| Crystal | Symmetry | Functional | Remark | Result | lab value |
|---|---|---|---|---|---|
| SiH | P-3m1, #164 | HSE | - | theoretical lowest direct bandgap 2.91 eV; theoretical electronic band gap E_g with SOC included 2.73 eV | - |
| K6BrF5 | C2/m, #12 | HSE | - | theoretical lowest direct bandgap 6.54 eV; theoretical electronic band gap E_g with SOC included 6.43 eV; theoretical direct band gap with SOC 6.43 eV | - |
| aluminum fluoride (AlF3) | P4/mbm, #127 | GW (G0W0 from r²SCAN) | - | theoretical lowest direct bandgap 13.76 eV; quasiparticle weight at the valence band maximum 0.85; Z factor at the conduction band edge 0.91 | AlF3 (R-3c): band gap = 11.0 eV (approximate value) |
| Sr2HoNbO6 | P21/c | GW (G0W0 from r²SCAN) | 4f levels left out | theoretical lowest direct bandgap 5.47 eV; quasiparticle weight at the valence band maximum 0.76; Z factor at the conduction band edge 0.80 | - |
| CaAs3F15 | P212121, #19 | HSE | - | theoretical lowest direct bandgap 7.20 eV; theoretical electronic band gap E_g with SOC included 7.19 eV | - |
| CrGdON | Pca21, #29 | HSE | - | theoretical lowest direct bandgap 1.78 eV | - |
| AcSI | R-3m, #166 | HSE | - | theoretical lowest direct bandgap 4.23 eV; theoretical electronic band gap E_g with SOC included 3.85 eV; theoretical direct band gap with SOC 4.19 eV | - |
| hexagonal TbO3H3 | P63/m, #176 | HSE | 4f levels left out | theoretical lowest direct bandgap 5.49 eV | - |
| ordered Ga0.5Al0.5BO3 | R-3, #148 | HSE | - | theoretical lowest direct bandgap 7.06 eV; theoretical electronic band gap E_g with SOC included 7.05 eV | - |
| bismuth gallium oxide (Bi2Ga4O9) | Pbam, #55 | HSE | - | theoretical lowest direct bandgap 4.28 eV; theoretical electronic band gap E_g with SOC included 4.08 eV; theoretical direct band gap with SOC 4.13 eV | band gap = 2.75 eV (powder) |
| KPdCmO3 | C2/m, #12 | HSE | - | theoretical lowest direct bandgap 2.38 eV; theoretical electronic band gap E_g with SOC included 2.18 eV | - |
| barium scandium oxide (BaSc2O4) | C2/c, #15 | GW (G0W0 from r²SCAN) | - | theoretical lowest direct bandgap 6.42 eV; quasiparticle weight at the valence band maximum 0.77; Z factor at the conduction band edge 0.80; theoretical electronic band gap E_g with SOC included 6.41 eV; theoretical direct band gap with SOC 6.41 eV | - |
| Sr2CuZnO2Se2 | P3m1 | HSE | - | theoretical lowest direct bandgap 1.36 eV | - |
| ordered ZnGe0.5Si0.5N2 | I-4, #82 | GW (G0W0 from r²SCAN) | - | theoretical lowest direct bandgap 4.28 eV; quasiparticle weight at the valence band maximum 0.79; Z factor at the conduction band edge 0.82; theoretical electronic band gap E_g with SOC included 4.28 eV; theoretical direct band gap with SOC 4.28 eV | - |
| magnesium chromium sulfide (MgCr2S4) | P-3m1, #164 | HSE | - | theoretical lowest direct bandgap 2.40 eV | - |
| Ba2LaCu2VO8 | P4/mmm | HSE | - | theoretical lowest direct bandgap 1.15 eV | - |